1. CaY3Bi4 [P2/c, No. 13], (010) face, 8.8 Å film: GGA-PBEsol work function 4.2 eV
2. InGa2Te3, neutral Ga-on-Te antisite (Ga_Te) (site 6 of 6) in a sheet, 36-atom cell: GGA-PBEsol (remark: doubtful) work function 4.7 eV
3. niobium disulphide (NbS2), As replacing S (As_S) in a sheet, 1 in 24: GAM work function 5.4 eV
4. BaPt4In6 [I-42m], (100) surface, 10.6 Å film: r2SCAN+D3(BJ)-ATM work function 4.2 eV
5. 1T-palladium diselenide, free-standing 2D crystal, 2 layers: r2SCAN+rVV10 work function 5.2 eV; vs lab value: PdSe2 (puckered pentagonal layered, Pbca): work function = 4.88 eV (film, 20 layers, Kelvin probe force microscopy)
6. Hf6GaP2 [P-62m], (10-10) surface, 6.2 Å film: r²SCAN work function 3.8 eV
7. RuPtNi3Al5 [P4mm, No. 99], (110) face, 4.2 Å film: vdW-DF2 work function 5.0 eV
8. AgIn3 [P-6m2, No. 187], (11-20) face, 4.8 Å film: SCAN+rVV10 work function 4.3 eV
9. MgLaRhGe2 [I-4m2], (100) surface, 8.3 Å film: HSEsol work function 3.3 eV
10. Ti5Co6Ni [Immm], (001) surface, 5.9 Å film: GGA-PBEsol work function 4.5 eV
11. Mg6AuZn [I4/mmm], (100) surface, 4.6 Å film: HSE (remark: doubtful) work function 3.8 eV
12. TaRh [P2/m, No. 10], (001) face, 4.5 Å film: r²SCAN work function 4.6 eV